Calculations on fcc metallic silver with PBEsol yield a highest zone-centre vibration of the computed cell of 175.0 cm⁻¹, a Poisson's ratio (Hill average) of 0.365, a longitudinal speed of sound in a polycrystal of 3.917 km/s, a transverse speed of sound in a polycrystal of 1.806 km/s and an elastic Debye temperature of 237.3 K. Experimentally, it has a Poisson's ratio of 0.367 (293 K, isotropic aggregate), a longitudinal speed of sound of 3.6 km/s (isotropic), a transverse speed of sound of 1.61 km/s (polycrystal, 295 K) and a Debye temperature of 215 K (representative value).